Computed values

formula, symmetry, case, method, remark, result, observed
KRhTlH7, Cm, -, r²SCAN, -, volume 14 Å³/atom, -
BaMgSi, P21/m, -, r²SCAN, -, volume 28 Å³/atom, BaMgSi (P4/nmm): volume 27.88 Å³/atom (diffraction)
Cs4Mn3V4O15, R3, -, r2SCAN+U, -, largest atomic moment 4.22 μB; magnetisation 0.00 T; lead of parallel spins over the best other order -2 meV per magnetic atom, -
TlBiS2 (thallium bismuth sulfide), C2/c, -, r2SCAN+rVV10, -, bulk modulus 27 GPa, "TlBiS2 (R-3m): bulk modulus 37.65 GPa (powder, equation of state under pressure)"
Lu(OH)3, P63/m, -, HSE, -, theoretical band gap 5.5 eV, -
MnTlAs, I4/mmm, -, r²SCAN, -, volume 28 Å³/atom, -
YbCrTeO6, P-42_1m, -, r2SCAN+U, -, volume 12 Å³/atom, -
BaAgTeCl, P4/nmm, -, DD-r2SCANH with spin-orbit coupling, -, excess of the least direct gap over the band gap by DD-r2SCANH 0.00 eV, -
K2NaBi, P6_3/mmc, -, r2SCAN+rVV10, -, formation energy -0.5 eV/atom, -
orthorhombic LuGaO3, -, -, GGA-PBE, -, volume 11 Å³/atom, -
Cu2Mn3O8, C2/m, -, GGA-PBE, -, theoretical band gap 0.0 eV, -
Nb2B3Br15, P3, -, r2SCAN+D4, the magnetic order is undecided, largest atomic moment 0.61 μB; magnetisation 0.03 T; lead of parallel spins over the best other order 0.0 meV per magnetic atom, -
NaCo2S2, I4/mmm, "double counting: fixed, kelvin: 600", "PBEsol+DMFT at 600 K with a fixed double counting, paramagnetic", -, "paramagnet's gap by DMFT 0.0 eV; mass enhancement by DMFT 3.0; electronic heat capacity coefficient γ by DMFT, per formula unit 94.0 mJ/(mol K²); paramagnet's largest lasting local moment along one axis by DMFT 1.3 μB; largest instantaneous local moment along one axis by DMFT 1.83 μB", -
Si4As2Te3, P-3, -, r2SCAN+rVV10, -, volume 30 Å³/atom, -
EuCl2·2H2O, C2/m, -, r2SCAN+D3, -, volume 16 Å³/atom, -
BaCd2Tl2, I4/mmm, -, r²SCAN, -, volume 30 Å³/atom, -
TlBiOF2, P2_1/m, -, r²SCAN, -, magnetic moment 0.0 μB/atom, -
antiperovskite manganese nickel nitride, -, -, r²SCAN, -, bulk modulus 137 GPa, -
Ba2Mn2O5, Cmcm, -, r2SCAN+U, -, magnetic moment 0.0 μB/atom, -
Cr3FeB2, Fdd2, NSP calculation, GGA-PBE, -, bulk modulus 301 GPa, -
monoclinic InGaO3, -, -, r²SCAN, -, volume 12 Å³/atom, InGaO3 (P63/mmc): volume 11.42 Å³/atom (diffraction)
Ga2S3, R3m, -, r²SCAN, -, formation energy -0.7 eV/atom, "Ga2S3 (Cc): formation enthalpy -516 kJ/mol (298 K, thermochemical tables)"
Li3As (lithium arsenide), Fm-3m, -, GGA-PBE, -, formation energy -0.7 eV/atom, Li3As (P63/mmc): formation enthalpy -340 kJ/mol
ZnVP2O7, P2_1/c, -, r2SCAN+U, -, bulk modulus 130 GPa, -
AlCr2Ta3O12, I4_1md, -, r2SCAN+U, -, largest altermagnetic splitting 0.23 eV; mean altermagnetic splitting 0.059 eV; lead of the best altermagnetic order over the best other 2.4 meV per magnetic atom, -
PbSO4 (lead sulfate), C2/m, -, GGA-PBE, -, volume 18 Å³/atom, -
CaNiIn4, Cmcm, -, r²SCAN, -, bulk modulus 62 GPa, -
TlInThF6, Pm, -, HSE, -, formation energy -3.2 eV/atom, -
ordered Ga0.5Al0.5BO3, C2, -, r²SCAN, -, volume 8 Å³/atom, -
LaAcNiO4, I4mm, -, "r2SCAN linear response, mean field", -, mean-field Néel temperature by linear response 550 K, -
Na2AgCd2O2F3, I4mm, -, r²SCAN, -, density 5.90 g/cm³; energy above competing phases 77 meV/atom; cohesive energy 3.43 eV/atom, -
LuSeF, P21/m, -, r2SCANh, -, magnetic moment 0.0 μB/atom, -